Computed values

r²SCAN predicts that Ca2InSn in Fm-3m has an electrons per atom (filled shells, In 5s) of 1.7, a band centre from the Fermi level (filled shells, In 5s) of -5.38 eV, an electrons per atom (filled shells, In 5p) of 2.7, a band centre from the Fermi level (filled shells, In 5p) of -1.81 eV, an electrons per atom (filled shells, Sn 5s) of 1.7 and a band centre from the Fermi level (filled shells, Sn 5s) of -7.31 eV. r2SCAN+rVV10 gives NaTl2PuI6 in R3, no. 146 an energy of formation of -1.12 eV per atom. r2SCAN+U predicts that Li4Ti3V3Sb2O16 in P1, no. 1 has a theoretical least direct gap of 1.05 eV and a theoretical band gap with spin-orbit coupling of 1.05 eV. r2SCAN+rVV10 shifted to the HSE06 gap gives KNa4GeAs3 in Pnma, no. 62 a theoretical onset above band gap of 0.59 eV, an onset of direct absorption at 10 per μm of 1.98 eV, a direct absorption at 589 nm of 13 per μm and an efficiency of an ideal solar cell 0.5 μm thick by direct absorption of 18.3 %. r²SCAN predicts that Na2TcCl2F4 in C2/m, no. 12 has a volume of 17.6 Å³ per atom. r²SCAN predicts that ScRhAl5 in P4/mmm, no. 123 has an absorption of a small sphere in water (400 to 700 nm) of 15 μm²/μm³ and an absorption of a small sphere in water (700 to 1350 nm) of 6.0 μm²/μm³. r²SCAN gives the 193Ir Mössbauer spectrum of VFeIr2 in P4/mmm an isomer shift against Ir metal (Ir) of 0.96 mm/s. r²SCAN predicts that VNiZn2 in P4mm has a net moment of 0.00 μB per atom. r²SCAN predicts that CaMg14Zr in P4/mmm, no. 123 has an elastic constant (C11) of 64.8 GPa, an elastic constant (C12) of 22.8 GPa, an elastic constant (C13) of 36.8 GPa, an elastic constant (C33) of 41.0 GPa, an elastic constant (C44) of 39.7 GPa and an elastic constant (C66) of 33.7 GPa. r²SCAN predicts that KPt5Ge2 in Immm has a states at the Fermi level of 0.38 per eV per atom. r²SCAN predicts that ScHf2Ru3 in P-3m1, no. 164 has a field gradient Vzz (Sc) of 0.05 ×10²¹ V/m², a field gradient's asymmetry (Sc) of 0.00, a quadrupole coupling size (Sc) of 0.288 MHz and a highest NQR line (Sc) of 0.062 MHz. r2SCAN+rVV10 shifted to the HSE06 gap gives RbRuCl6 in Cccm a refractive index at 589 nm (along a) of 3.46, a refractive index at 589 nm (along b) of 3.38 and a refractive index at 589 nm (along c) of 3.22. r²SCAN predicts that Ti6SnSb in Amm2, no. 38 has a nearest neighbours (Ti–Ti) of 2.72 Å, a nearest neighbours (Ti–Sb) of 2.84 Å and a nearest neighbours (Ti–Sn) of 2.84 Å. r²SCAN predicts that Hf2Rh4Pt2B in I4/mmm, no. 139 has an energy of formation of -0.98 eV per atom. r²SCAN gives Y3HfIr4 in P4/mmm, no. 123 a bulk modulus of 155 GPa. r²SCAN predicts that CrAu6In in P4/mmm, no. 123 has a sizes of spin moments (with spin-orbit coupling, Cr) of 3.86 μB. r2SCAN+rVV10 gives CsTlZnCl4 in P21/m, no. 11 a nearest neighbours (Zn–Cl) of 2.24 Å, a nearest neighbours (Tl–Cl) of 3.14 Å and a nearest neighbours (Cs–Cl) of 3.40 Å. r²SCAN predicts that NbPN3 in Amm2 has a shear modulus of 78.3 GPa, a Young's modulus of 208 GPa, a Poisson ratio of 0.33, a density of 3.99 g/cm³, a hydrostatic bulk modulus of 201 GPa and a universal anisotropy index of 1.5. r2SCAN+rVV10 predicts that CaMg3Bi3 in R-3, no. 148 has a quadrupole coupling size (Mg) of 1.47 MHz, a highest NQR line (Mg) of 0.419 MHz, a field gradient Vzz (Bi) of 21.5 ×10²¹ V/m², a field gradient's asymmetry (Bi) of 0.45, a quadrupole coupling size (Bi) of 219 MHz and a highest NQR line (Bi) of 35.9 MHz. r²SCAN gives KAg3F6 in Cmmm, no. 65 an energy of formation of -1.63 eV per atom. r²SCAN gives LaCeAg2O2Te2 in P4mm, no. 99 an energy of formation of -2.08 eV per atom. r²SCAN predicts that MgPt2Zn in I4/mmm, no. 139 has a volume of 14.7 Å³ per atom. r²SCAN gives NbMnAs in Pnma a mean Bader charge (Nb) of 0.98 e, a mean Bader charge (Mn) of 0.36 e and a mean Bader charge (As) of -1.35 e. r²SCAN predicts that V5GeSi2 in I4/mcm, no. 140 (remark: metallic, and in good metals electrons carry most of the heat) has a bulk over shear modulus of 1.55, a longitudinal sound speed of 7.80 km/s, a transverse sound speed of 4.59 km/s, a mean sound speed of 5.09 km/s, a Debye temperature of 640 K and a minimum lattice thermal conductivity of 1.7 W/(m K). r2SCAN+rVV10 predicts that Tl2MnTe2 in Ibam, no. 72 has a sizes of spin moments (with spin-orbit coupling, Mn) of 4.23 μB. r²SCAN predicts that MnCo5Ga6 in Immm, no. 71 has a largest spin moment within a sphere of 3.36 μB. Measurements on Dy4O4Se3 (Cmcm) find a band gap of 1.32 eV (powder, diffuse reflectance). HSE gives Dy4O4Se3 in Amm2, no. 38 (remark: 4f levels left out) a theoretical least direct gap of 2.00 eV. r2SCAN+rVV10 gives Ca2LaAgSe4 in P2/m, no. 10 a nearest neighbours (Ca–Se) of 2.93 Å, a nearest neighbours (Ag–Se) of 2.97 Å and a nearest neighbours (La–Se) of 2.97 Å. r2SCAN+rVV10 predicts that CsAgMgS2 in Cmme, no. 67 has a gap slope with pressure of -95.4 meV/GPa, a theoretical gap slope with log volume of 2.49 eV, a theoretical least direct gap slope with log volume of 2.39 eV and a hydrostatic bulk modulus of 26.1 GPa. r²SCAN predicts that Pd3Ag2Sb2 in R-3m, no. 166 has a resistivity times mean free path along worst axis of 76.9 ×10⁻¹⁶ Ω m². r2SCAN+U predicts that La2MgMnO6 in C2/m, no. 12 has a distance to the next valence band of its spin of 0.00 eV. r²SCAN predicts that MgHfPd2Cu2Al2 in P-4m2, no. 115 has a wavelength (dip in reflectance) of 410 nm and a reflectance (dip in reflectance) of 39 %.